We ran GGA-PBEsol on ZnN2H4Se (P2_1, monoclinic) and found that its bulk elastic modulus is 23 GPa.

We ran PBE+D3(BJ) on indium(II) telluride (P6_3/mmc, hexagonal) and found that its bulk elastic modulus is 24 GPa. As measured, InTe (I4/mcm) has a bulk modulus of 28.7 GPa (high-pressure diffraction).

When spinel zinc indate is calculated with PBEsol+D3, the bulk elastic modulus is 155 GPa.

When Zn4SeO7 (F-43m) is calculated with DFT-LDA, the bulk elastic modulus is 146 GPa.